{"formula": "Au4Ti", "sg": "I4/m", "xc": "SOGGA", "remark": "doubtful: the average over energy may be far from the value at the Fermi level itself, and can even change the other way", "DOS within ~0.2 eV of E_F [states/eV per atom]": 0.689}
{"formula": "Ni3AuBi8", "sg": "R-3", "xc": "HSE06", "calculated band gap [eV]": 0.0}
{"formula": "TaPd", "sg": "P4/nmm", "case": "(100) surface, 4.9 Å film", "xc": "r2SCAN+SOC", "DOS within ~0.2 eV of E_F [states/eV per atom]": 0.945}
{"formula": "TaTiScO6", "sg": "P42nm", "case": "(100) surface, 4.7 Å film", "xc": "PBEsol+DMFT", "calculated band gap [eV]": 4.6}
{"formula": "SrTeO4", "sg": "P2/c", "case": "(001) surface, 10.6 Å film", "xc": "HSE06", "VBM depth below vacuum [eV]": 7.3}
{"formula": "Ga3In5Se8", "sg": "Pm", "xc": "HSE06+D3(BJ)", "calculated width of the largest electronic gap close to E_F [eV]": 1.191, "calculated energy separation between the highest filled and lowest empty states [eV]": 1.191, "G_VRH [GPa]": 19.96, "Young's modulus (Voigt–Reuss–Hill average) [GPa]": 50.10, "Poisson's ratio ν_H in the Hill approximation": 0.255}
{"formula": "AlNb4GeC2", "sg": "P-6m2", "xc": "r²SCAN", "calculated band gap [eV]": 0.0}
{"formula": "Mo2Ti", "sg": "I4/mmm", "case": "(110) surface, 8.8 Å film", "xc": "LDA", "electron work function [eV]": 4.9}
{"formula": "CrSbS3", "sg": "Pnma", "case": "substitutional Br impurity at the S site (Br_S) (next to 2 Cr and 1 Sb), 1 in 24", "measured": "undoped CrSbS3 (Pnma): band gap = 0.9 eV (resistivity against temperature)", "xc": "LDA", "remark": "doubtful: the moment doesn't fit the electron count, so bands are partly filled on this k-mesh", "calculated width of the largest electronic gap close to E_F [eV]": 0.344, "calculated energy separation between the highest filled and lowest empty states [eV]": 0.000}
{"formula": "Cd2HgZn3S6", "sg": "P3m1", "case": "Sb substituting for S (next to 1 Hg and 3 Zn), 1 in 18", "xc": "PBEsol", "remark": "doubtful: the moment doesn't fit the electron count, so bands are partly filled on this k-mesh", "calculated width of the largest electronic gap close to E_F [eV]": 0.583, "calculated energy separation between the highest filled and lowest empty states [eV]": 0.000}
{"formula": "Al2AsSb", "sg": "P3m1", "case": "(11-20) surface, 6.3 Å film", "xc": "PBEsol", "VBM depth below vacuum [eV]": 5.1}
{"formula": "IrBa", "sg": "R-3m", "case": "neutral Ba vacancy (V_Ba), 28-atom cell, Ba-rich", "xc": "PBEsol", "remark": "doubtful", "formation energy E_f [eV]": 2.8}